Simulation summary

rVV10 gives monoclinic Bi1 Cl2 Sb1 Te2 (space group Pm, No. 6) a volume of 33 Å³ per atom.
mBEEF predicts that monoclinic Ag2 Br1 H6 I1 N2 (space group Pm, No. 6) (remark: doubtful: it relaxed to a cell whose proportions differ from the given one's by over 8%) has a volume of 18 Å³ per atom.
DFT-PBEsol predicts that Mg7ZnSi4 (space group P-43m) has a volume of 20 Å³ per atom.
rSCAN gives cubic Ba2 O6 Pb1 Ti1 (space group Fm-3m, No. 225) a volume of 14 Å³ per atom.
MACE-MPA-0 (machine-learned potential) gives orthorhombic Al3 Ga1 N1 P3 (space group Amm2, No. 38) a volume of 18 Å³ per atom.
r²SCAN+rVV10 predicts that rhombohedral C1 N2 Ni1 (space group R-3m, No. 166) (-4.5% biaxial strain in the (0001) plane) has a volume of 9 Å³ per atom. In the lab, unstrained C1 N2 Ni1 (P63/mmc) shows a volume of 9.98 Å³/atom (293 K, diffraction).
DFT-r2SCAN gives SrCuAsF (space group P4/nmm) a volume of 18 Å³ per atom.
DFT-HSE06 gives AgCuAl2Se4 (space group I-42m) a volume of 23 Å³ per atom.
DFT-PBEsol gives monoclinic Ba1 Se2 (space group C2/m, No. 12) a volume of 30 Å³ per atom. Experiment gives Ba1 Se2 (C2/c) a volume of 33.10 Å³/atom (diffraction).
HSE06+D3(BJ) predicts that Na2PtI4Br2 (space group P-1) has a volume of 31 Å³ per atom.
r²SCAN+SOC predicts that rhombohedral As2 Cu4 Sr1 (space group R-3m, No. 166) has a volume of 17 Å³ per atom. As measured, it has a volume of 17.08 Å³/atom (diffraction).
MS-B86bl gives hexagonal Al1 N1 Ti1 V1 (space group P-6m2, No. 187) a volume of 12 Å³ per atom.
DFT-r2SCAN gives L12 PtNi3 (-2% biaxial strain in the (110) plane) a volume of 12 Å³ per atom.
DFT-r2SCAN gives rhombohedral B2 In2 P3 Sb1 (space group R3m, No. 160) a volume of 20 Å³ per atom.
PET-OMat-S (machine-learned potential) predicts that rhombohedral Ge1 La2 Ni3 (space group R-3m, No. 166) has a volume of 18 Å³ per atom.
PET-OMAD-S (machine-learned potential) predicts that Pb2SeS (space group C2/m) has a volume of 27 Å³ per atom.
r²SCAN-L predicts that tetragonal Al2 Nb1 Ti2 W1 (space group I4mm, No. 107) has a volume of 16 Å³ per atom.
DFT-HSE06 gives Y2MnZnC (space group P4/mmm) (remark: doubtful: it relaxed to a cell whose proportions differ from the given one's by over 8%) a volume of 20 Å³ per atom.
r²SCAN+rVV10 gives tetragonal Ba2 Cl1 In1 O3 (space group P4/nmm, No. 129) a volume of 19 Å³ per atom.
DFT-PBEsol predicts that trigonal Ba2 H2 S1 (space group P-3m1, No. 164) has a volume of 25 Å³ per atom.
SevenNet-0 (machine-learned potential) predicts that BaYbB2O6 (space group R-3) has a volume of 15 Å³ per atom.
GAM predicts that hexagonal Al1 Hf1 Pd2 (space group P63/mmc, No. 194) has a volume of 17 Å³ per atom.
DFT-r2SCAN gives rhombohedral Cd1 Se1 (space group R3m, No. 160) a volume of 29 Å³ per atom. When Cd1 Se1 (P63mc) is measured, the volume is 28.05 Å³/atom (diffraction).
DFT-HSE06 predicts that Na2HgSiS4 (space group I-42m) (-1.5% uniaxial strain along [110]) has a volume of 24 Å³ per atom.
PET-OMat-S (machine-learned potential) gives TeO3 (space group R-3c) (-1.2% biaxial strain in the (0001) plane) a volume of 12 Å³ per atom. As measured, unstrained TeO3 (R-3c) has a volume of 11.27 Å³/atom (diffraction).
r²SCAN+rVV10 predicts that MnFe2Co3 (space group P4/mmm) (-2.4% biaxial strain in the (110) plane) has a volume of 11 Å³ per atom.
MS1 predicts that tetragonal As1 Hf1 (space group P4/nmm, No. 129) has a volume of 19 Å³ per atom.
optB88-vdW gives L12 Pt3In (space group Pm-3m) a volume of 17 Å³ per atom. In the lab, Pt3In (Pm-3m) shows a volume of 15.86 Å³/atom (diffraction).
optB88-vdW gives cubic Ba2 H6 Mg1 (space group Fm-3m, No. 225) a volume of 15 Å³ per atom.
HISS predicts that hexagonal In1 Mn1 (space group P6/mmm, No. 191) has a volume of 23 Å³ per atom.
DFT-HSE06 gives tetragonal Bi2 O2 Te1 (space group I4/mmm, No. 139) (-0.8% biaxial strain in the (110) plane) a volume of 20 Å³ per atom.
SCAN gives TiP-type HfP a volume of 18 Å³ per atom.